DFT-PBE gives NbMnP (Pnma) a lattice constant a of 6.167 Å, a lattice constant b of 3.575 Å, a lattice constant c of 7.149 Å, a density of 7.534 g/cm³, a mean distance to the nearest neighbour of 2.393 Å and a shortest distance between two atoms of 2.293 Å. In the lab, it shows a = 6.166, b = 3.533, c = 7.22 Å (orthorhombic Pnma, 9 K, Pnma setting, diffraction, on the paper's own axes).
PBE+D3(BJ) gives γ-gallium selenide (R3m) a volume of 24.4 Å³ per atom. In the lab, GaSe (P63/mmc) shows a volume of 24.24 Å³/atom (diffraction).
DFT-PBEsol gives the point defect Sb(Ge) (site 3 of 3) in ordered Ge0.375Si0.625 (R3m) (1 in 12) a lattice constant a of 3.929 Å, a lattice constant c of 38.29 Å, a mean distance from the doped site to its 4 nearest neighbours of 2.568 Å and a change in volume per atom of 1.073 %.
WC predicts that the ordered Ta0.5Nb0.5N(100) surface (Imm2) (4.4 Å film) has a density of states within about 0.2 eV of the Fermi level of 0.795 states/eV per atom.
DFT (LDA) gives the (010) facet of CoTe2 (cobalt ditelluride) (Pnnm) (18.6 Å film) a work function of 4.94 eV.
HSE06@PBE gives Al3PAs2 (Imm2) a computed widest gap near the Fermi level of 2.127 eV and a computed gap between filled and empty levels of 2.127 eV.
PET-OMat-S (machine-learned potential) predicts that L12 Pd3Pt (Pm-3m) has an energy of formation of -0.04 eV per atom.
HSE06@PBE predicts that the (010) surface of AlH3 (Pnnm) (11.1 Å film) has an ionization potential of 6.93 eV.
DFT (LDA) predicts that the Y2Sc3N5(100) surface (C2/m) (14.3 Å film) has an ionization potential of 2.95 eV.
optB88-vdW gives the (010) surface of WMoC (Pna21) (9.1 Å film) a work function of 4.44 eV.
PBE0@PBE gives the BeCdSSe(11-20) surface (R3m) (3.9 Å film) an ionization potential of 7.27 eV.
WC gives the CdSbS2Br(010) surface (C2/m) (5.9 Å film) an electron affinity of 4.74 eV.
revPBE predicts that Cd2P3Cl (C2/c) (remark: doubtful: it includes the strain energy of another functional's geometry) has an energy of formation of -0.37 eV per atom.
HSE06@PBE predicts that the (110) surface of Si2N2O (Cmc21) (4.7 Å film) has an ionization potential of 7.73 eV.
HSE06+D3(BJ) gives the ZrGeTe(100) surface (P4/nmm) (3.8 Å film) a work function of 4.41 eV.
MACE-MPA-0 (machine-learned potential) predicts that Nb6SnPb (Pm-3) has a shear modulus (Hill average) of 64.68 GPa, a Young's modulus (Hill average) of 167.3 GPa, a highest zone-centre vibration of the computed cell of 142.9 cm⁻¹, an energy of mixing from Nb3Sn and Nb3Pb in the Pm-3n structure of -3.740 meV/atom, a Poisson's ratio (Hill average) of 0.294 and a longitudinal speed of sound in a polycrystal of 4.810 km/s.
Tersoff (force field) gives Ge (germanium) a volume of 22.6 Å³ per atom. In experiments on Ge (Fd-3m), the volume is 22.63 Å³/atom (diffraction).
DFT-PBEsol predicts that the B20 manganese monosilicide(001) surface (P213) (6.7 Å film) has a density of states within about 0.2 eV of the Fermi level of 0.600 states/eV per atom, a spin polarisation near the Fermi level of -37.82 % and a largest spin moment on one atom of 2.539 μB.
PBE+D3(BJ) gives In2GaAlSe6 (Cm) a lattice constant a of 13.99 Å, a lattice constant b of 3.834 Å, a lattice constant c of 12.07 Å, a density of 4.983 g/cm³, a mean distance to the nearest neighbour of 2.501 Å and a β of the conventional cell of 124.5 °.
DFT (r2SCAN) predicts that GaAl5As6 (Pmm2) has a volume of 22.9 Å³ per atom.
PBEsol+D3(BJ) gives the point defect V(Te)^{0} (site 4 of 4) in a sheet of BiSbSeTe2 (20-atom cell) (remark: doubtful) an electron affinity of 4.50 eV.
DFT-PBE predicts that a neutral Al vacancy in Ga5AlAs6 (R3) (48-atom cell, from the pure elements) has a defect formation energy of 3.45 eV.
MACE-MPA-0 (machine-learned potential) predicts that the point defect P(Ge) (site 1 of 5) in ordered Sn0.5Ge0.5 (Cm) (1 in 15) has a substitution energy of 0.29 eV.
DFT-PBEsol predicts that the NaInSe2(11-20) surface (R-3m) (7.9 Å film) has a mean distance to the nearest neighbour of 2.687 Å, a distance between the film's outermost nuclei of 6.857 Å and a shortest distance between two atoms of 2.601 Å.